When unstrained KZn2BO3Cl2 (R32) is measured, a = 4.962, c = 26.386 Å (293 K, X-ray diffraction). With DFT-PBEsol, we obtain for KZn2BO3Cl2 (R32) (-0.8% biaxial strain in the (0001) plane) an a-axis lattice constant of 4.915 Å, a unit-cell parameter c of 26.10 Å, a ρ_calc of 2.733 g/cm³, a mean NN distance of 1.888 Å, a shortest O nearest-neighbour distance of 1.374 Å and a maximum distance from O to its first-shell neighbors of 1.374 Å.